DFT results

| Crystal | Symmetry | System | Method | Calculated band-gap energy [eV] | observed |
|---|---|---|---|---|---|
| ordered W0.25Mo0.75Se2 | P-6m2, No. 187 | - | PBE+D3(BJ) | 0.7 | - |
| beta-quartz silicon(IV) oxide | - | -2% biaxial strain in the (11-20) plane | HSE06@PBE | 7.6 | unstrained SiO2 (phase not stated): band gap = 9.0 eV (300 K) |
| FeLiF3 | Cmc21, No. 36 | +2.4% biaxial strain in the (001) plane, other dimensions held | DFT-LDA | 0.0 | - |
| indium trifluoride | Pm-3m, No. 221 | -3.6% biaxial strain in the (001) plane | WC | 4.3 | unstrained InF3 (R-3c): band gap = 8.2 eV |
| L12 FeNi3 | Pm-3m, No. 221 | - | DFT (PBE) | 0.0 | - |
| manganese silicon nitride | Pna21, No. 33 | -0.5% biaxial strain in the (010) plane | r2SCAN meta-GGA | 2.4 | unstrained MnSiN2 (Pna21): band gap = 3.5 eV (powder, diffuse reflectance) |
| PtZrS4 | P2/m, No. 10 | -0.8% biaxial strain in the (100) plane | HSE06 hybrid DFT | 1.3 | - |
| yttrium orthoniobate | I-4m2, No. 119 | - | r2SCAN meta-GGA | 2.3 | YNbO4 (C2/c): band gap = 4.4 eV (transmittance) |